{"compound": "hexagonal CaAs", "space_group": "P-62m, #189", "system": "-1% [0001] uniaxial strain", "method": "vdW-DF-C09", "electronic DOS in a window of about ±0.4 eV centered on the Fermi energy [states/eV per atom]": 0.111}
{"compound": "V3Mn2ReCo3Pt3", "space_group": "P-1", "system": "-0.75% biaxial strain in the (100) plane", "method": "GGA-PBEsol", "remark": "doubtful", "electronic DOS in a window of about ±0.4 eV centered on the Fermi energy [states/eV per atom]": 0.819, "spin polarisation of the electronic states near the Fermi level [%]": -1.42, "highest spin magnetic moment among all atomic sites [μB]": 2.107, "strain energy [meV atom⁻¹]": 2.309, "⟨σ_∥⟩ (tension positive) [GPa]": -4.088}
{"compound": "orthorhombic TaW3Se8", "space_group": "Pmm2, #25", "system": "+1.6% biaxial strain in (010), no Poisson relaxation", "method": "r2SCAN+D3(BJ)", "electronic DOS in a window of about ±0.4 eV centered on the Fermi energy [states/eV per atom]": 0.263, "strain energy [meV atom⁻¹]": 7.480, "⟨σ_∥⟩ (tension positive) [GPa]": 3.549}
{"compound": "monoclinic Ge4Si7C", "space_group": "Pm, #6", "method": "GGA-PBEsol", "electronic DOS in a window of about ±0.4 eV centered on the Fermi energy [states/eV per atom]": 0.092}
{"compound": "rhombohedral In6O", "space_group": "R-3m, #166", "method": "r2SCAN+SOC", "electronic DOS in a window of about ±0.4 eV centered on the Fermi energy [states/eV per atom]": 0.292}
{"compound": "monoclinic MoVPt2Se8", "space_group": "P2, #3", "method": "GGA-PBEsol", "electronic DOS in a window of about ±0.4 eV centered on the Fermi energy [states/eV per atom]": 0.390, "spin polarisation of the electronic states near the Fermi level [%]": -10.74, "highest spin magnetic moment among all atomic sites [μB]": 1.130}
{"compound": "trigonal FeAg2Cu3Sn6", "space_group": "P3m1, #156", "method": "MVS", "electronic DOS in a window of about ±0.4 eV centered on the Fermi energy [states/eV per atom]": 0.456, "spin polarisation of the electronic states near the Fermi level [%]": -27.74, "highest spin magnetic moment among all atomic sites [μB]": 2.809}
{"compound": "Sn5Si10C", "space_group": "P3m1", "method": "HSEsol", "electronic DOS in a window of about ±0.4 eV centered on the Fermi energy [states/eV per atom]": 0.110}
{"compound": "orthorhombic CoRh2Se2S2", "space_group": "Imma, #74", "method": "GGA-PBEsol", "electronic DOS in a window of about ±0.4 eV centered on the Fermi energy [states/eV per atom]": 0.585}
{"compound": "monoclinic WV2SnS8", "space_group": "P2/m, #10", "method": "BEEF-vdW", "remark": "doubtful: it relaxed to a cell whose proportions differ from the given one's by over 8%", "electronic DOS in a window of about ±0.4 eV centered on the Fermi energy [states/eV per atom]": 0.631, "spin polarisation of the electronic states near the Fermi level [%]": 39.13, "highest spin magnetic moment among all atomic sites [μB]": 1.291}
{"compound": "cubic GaSb", "space_group": "Pa-3, #205", "system": "ε_biax = +1.6% in the (111) plane", "method": "WC", "electronic DOS in a window of about ±0.4 eV centered on the Fermi energy [states/eV per atom]": 0.190}
{"compound": "triclinic W2Mo4AlGa", "space_group": "P-1, #2", "system": "atomic ordering with P-1 symmetry", "method": "r²SCAN", "electronic DOS in a window of about ±0.4 eV centered on the Fermi energy [states/eV per atom]": 0.416, "relative energy E_rel (reference: Pmmm ordering) [meV atom⁻¹]": -0.715}
{"compound": "orthorhombic Nb6Cr5Ni", "space_group": "Immm, #71", "method": "HSE", "electronic DOS in a window of about ±0.4 eV centered on the Fermi energy [states/eV per atom]": 0.620}
{"compound": "PbGe11", "space_group": "C222", "method": "optB88-vdW", "electronic DOS in a window of about ±0.4 eV centered on the Fermi energy [states/eV per atom]": 0.068}
{"compound": "orthorhombic Co7Ni5", "space_group": "Pmm2, #25", "system": "+3% [001] uniaxial strain", "method": "HSE", "electronic DOS in a window of about ±0.4 eV centered on the Fermi energy [states/eV per atom]": 0.305, "spin polarisation of the electronic states near the Fermi level [%]": -26.58, "highest spin magnetic moment among all atomic sites [μB]": 2.231}
{"compound": "Ga4Al2N3AsP2", "space_group": "R3", "system": "+0.8% biaxial strain in the (0001) plane", "method": "HSE", "electronic DOS in a window of about ±0.4 eV centered on the Fermi energy [states/eV per atom]": 0.045}
{"compound": "trigonal Cr2Se3", "space_group": "P-31c, #163", "experiment": "Cr2Se3 (R-3): ordered moment 2.6 μB (for Cr, 6.5 K, quoted from the magnetic structure study of Adachi et al.)", "method": "MS1", "electronic DOS in a window of about ±0.4 eV centered on the Fermi energy [states/eV per atom]": 0.074, "spin polarisation of the electronic states near the Fermi level [%]": 89.19, "highest spin magnetic moment among all atomic sites [μB]": 3.077}
{"compound": "D024 HfPd3", "space_group": "P63/mmc", "method": "HSE", "electronic DOS in a window of about ±0.4 eV centered on the Fermi energy [states/eV per atom]": 0.124}
{"compound": "hexagonal Mo3AlC2", "space_group": "P63/mmc, #194", "system": "at the lattice parameters of Mo3GaC2", "method": "HSE", "electronic DOS in a window of about ±0.4 eV centered on the Fermi energy [states/eV per atom]": 0.578, "modulus of rigidity (Hill average) [GPa]": 118.6, "Hill-averaged Young's modulus [GPa]": 306.5, "elastic constant C11 [GPa]": 401.7, "elastic constant C12 [GPa]": 173.3, "elastic constant C13 [GPa]": 166.8}
{"compound": "trigonal Ba3Fe2GeO9", "space_group": "P-3m1, #164", "system": "at the lattice parameters of Ba3Fe2SnO9", "method": "BLYP", "electronic DOS in a window of about ±0.4 eV centered on the Fermi energy [states/eV per atom]": 0.297, "spin polarisation of the electronic states near the Fermi level [%]": -1.11, "highest spin magnetic moment among all atomic sites [μB]": 3.186}
{"compound": "trigonal BaLuP2O8", "space_group": "P-3m1, #164", "system": "at 4 GPa", "method": "HSE", "electronic DOS in a window of about ±0.4 eV centered on the Fermi energy [states/eV per atom]": 0.613}
{"compound": "orthorhombic ScMo2AlIn3", "space_group": "Cmmm, #65", "system": "Cmmm configuration, 50% heteroatomic pairs", "method": "HSE", "electronic DOS in a window of about ±0.4 eV centered on the Fermi energy [states/eV per atom]": 0.421}
{"compound": "In6NSb2PAs2", "space_group": "Cm", "system": "+2.4% biaxial strain in the (001) plane", "method": "GGA-PBEsol", "electronic DOS in a window of about ±0.4 eV centered on the Fermi energy [states/eV per atom]": 0.151, "strain energy [meV atom⁻¹]": 7.237, "⟨σ_∥⟩ (tension positive) [GPa]": 1.740}
{"compound": "LaCe2Fe3Ge9", "space_group": "Fmm2", "system": "+1% biaxial strain in the (001) plane", "method": "HSE", "electronic DOS in a window of about ±0.4 eV centered on the Fermi energy [states/eV per atom]": 0.449}